First-principles data

When cubic Sr2AlBiO6 (space group Fm-3m) is calculated with PBEsol, the volume is 12.5 Å³/atom.
When monoclinic PtNi7Ge7Si (space group Cm) ((001) biaxial strain, ε = +1.6%) is calculated with r2SCAN, the volume is 13.7 Å³/atom.
We ran r²SCAN+rVV10 on GaAlO3 (space group R-3c) and found that its volume is 9.1 Å³/atom.
We ran LDA on cubic CsGeBr3 (space group Pm-3m) and found that its volume is 31.6 Å³/atom.
We ran PET-MAD-S 1.6 (machine-learned potential) on rock-salt lead selenide ((001) biaxial strain, ε = +2%) and found that its volume is 30.6 Å³/atom. Experimentally, unstrained PbSe (Fm-3m) has a volume of 28.67 Å³/atom (298 K, diffraction).
We ran LDA on hexagonal ordered YIn0.5Ga0.5O3 (space group P-6m2) (at a pressure of 6 GPa) and found that its volume is 12.5 Å³/atom.
We ran SevenNet-0 (machine-learned potential) on monoclinic ordered SnGe0.5Si1.5N4 (space group Pm) (under uniaxial strain of -2.4% in the [001] direction) and found that its volume is 12.6 Å³/atom.
When Sc3Ru2 (space group P63/m) is calculated with PET-MAD-S 1.6 (machine-learned potential), the volume is 19.8 Å³/atom.
When orthorhombic ordered CoSi0.5Ge0.5 (space group Pmc21) is calculated with PET-OMat-S (machine-learned potential), the volume is 12.5 Å³/atom.
When orthorhombic AlB2As3 (space group Fmm2) is calculated with rev-vdW-DF2, the volume is 21.9 Å³/atom.
We ran rSCAN on orthorhombic ordered Sn0.25Ge0.25Si0.5O2 (space group Immm) and found that its volume is 9.2 Å³/atom.
We ran PET-MAD-S 1.6 (machine-learned potential) on trigonal Mg4V2O9 (space group P-3c1) and found that its volume is 9.9 Å³/atom.